PET-OMAD-S (machine-learned potential) run on epsilon-elemental iron, +3% uniaxial strain along [11-20] finished: volume = 10.0 Å^3/atom [measured: unstrained Fe (Im-3m): volume = 11.78 Å³/atom (diffraction)]
r²SCAN+rVV10 run on MoSnS4 (P2/m, No. 10) finished: theoretical density = 4.540 g/cc, mean distance to the closest neighbouring atom = 2.443 angstrom, cell parameter a = 5.631 angstrom, length of lattice vector b = 3.458 angstrom, c lattice constant = 6.445 angstrom, interaxial angle β in the conventional cell = 91.69 deg
r²SCAN run on NaMnAsO4 (Pnma, No. 62) finished: total magnetic moment per atom = 0.00 Bohr magnetons per atom
MACE-MPA-0 (machine-learned potential) run on GdNi3B (Pm-3m, No. 221) finished: B_0 = 132 GPa
GGA-PBEsol run on cubic SrTiO3 (Pm-3m), +2% uniaxial strain along [110] finished: lowest ω_opt(Γ) (< 0 if imaginary) = -138.0 1/cm, direction-averaged optical dielectric constant = 6.405 [measured: unstrained SrTiO3 (Pm-3m): electronic permittivity = 5.8 (powder, infrared reflectivity fit)]
GGA-PBEsol run on SnSSe, isolated sheet, -1% biaxial strain in its plane (remark: doubtful) finished: ionization potential (IP) = 6.16 eV
Tersoff (force field) run on ordered Si0.5Ge0.5 (P3m1, No. 156), +1% uniaxial strain along [1-100] finished: strain-induced change in total energy = 0.961 meV/atom, uniaxial normal stress (compression negative) = 1.446 GPa
MACE-MPA-0 (machine-learned potential) run on Nb2CN (Pmmm), +1.5% uniaxial strain along [010] finished: strain-induced change in total energy = 1.760 meV/atom, uniaxial normal stress (compression negative) = 3.311 GPa
GGA-PBE run on HfTi3Ge2Si6 (P2, No. 3), +0.75% biaxial strain in the (001) plane finished: cell parameter a = 4.968 angstrom, length of lattice vector b = 8.532 angstrom, c lattice constant = 5.024 angstrom, theoretical density = 5.702 g/cc, mean distance to the closest neighbouring atom = 2.600 angstrom, shortest Si nearest-neighbour distance = 2.577 angstrom
LDA run on h-BN (P63/mmc), +1.5% biaxial strain in the (0001) plane, other dimensions held finished: theoretical E_g = 3.27 eV [measured: unstrained BN (hexagonal (α-BN), P63/mmc): band gap = 6.0 eV (approximate)]
GGA-PBEsol run on ordered W0.25Mo0.75 (P4/mmm, No. 123) finished: cell parameter a = 3.137 angstrom, c lattice constant = 6.276 angstrom, theoretical density = 12.68 g/cc, mean distance to the closest neighbouring atom = 2.716 angstrom
GGA-PBE run on ScPb2NbO6 (Amm2, No. 38), -2% biaxial strain in the (100) plane finished: volume = 14.0 Å^3/atom
SCAN run on MgCo6Ge6 (P6/mmm) finished: average DOS within approximately ±0.4 eV of the Fermi level = 0.442 states/eV per atom
HSE06@PBE run on PdPtSe2S2, isolated sheet, +2.25% uniaxial strain along a shortest lattice vector finished: theoretical E_g = 1.96 eV
RPBE run on Cd4S3Se (P3m1) finished: theoretical smallest valence-to-conduction band gap at the same k-point = 0.802 eV
PET-OMAD-S (machine-learned potential) run on NaAgO (I4/mmm, No. 139) finished: volume = 17.0 Å^3/atom [measured: volume = 17.43 Å³/atom (diffraction)]
GGA-PBEsol run on ordered In0.8Ga0.2N (R-3m, No. 166) (remark: doubtful: the gap is so narrow that the bands may be inverted) finished: effective mass of electrons = 0.08 m_e
GGA-PBE run on cubic trihafnium tetranitride (I-43d, No. 220), -1% biaxial strain in the (111) plane finished: hole effective mass (harmonic mean over directions) = 0.523 m_e, avg. in-plane stress (+ = tension) = -4.501 GPa
GGA-PBE run on AgAuBi2 (Immm, No. 71) finished: average DOS within approximately ±0.2 eV of the Fermi level = 0.468 states/eV per atom, mean carrier speed at the Fermi energy = 7.529 10⁵ m/s
GGA-PBEsol run on Mg2AsTe2 (P63/mmc, No. 194), at 1.5 GPa finished: cell parameter a = 3.922 angstrom, c lattice constant = 17.89 angstrom, theoretical density = 5.279 g/cc, mean distance to the closest neighbouring atom = 2.800 angstrom, shortest As nearest-neighbour distance = 2.712 angstrom, distance from arsenic to the furthest atom in its first coordination sphere = 2.712 angstrom
GGA-PBE run on pyrite-type magnesium dioxide finished: cell parameter a = 4.900 angstrom, theoretical density = 3.180 g/cc, mean distance to the closest neighbouring atom = 1.708 angstrom, min. NN distance for Mg = 2.106 angstrom [measured: density = 3.3 g/cm³; MgO2 (Pa-3): a = 4.839 Å (nanostructure, powder XRD matched to a JCPDF card)]
PET-MAD-S 1.6 (machine-learned potential) run on ordered PbS0.5Se0.5 (P4/mmm, No. 123), -1.2% biaxial strain in the (001) plane finished: strain-induced change in total energy = 3.557 meV/atom, avg. in-plane stress (+ = tension) = -1.742 GPa
HSE06@PBE run on Ga2AlPAs2 (Imm2, No. 44), +1% biaxial strain in the (001) plane finished: theoretical E_g = 1.74 eV
GGA-PBE run on PbB2GeO6 (R-3, No. 148) finished: volume = 11.5 Å^3/atom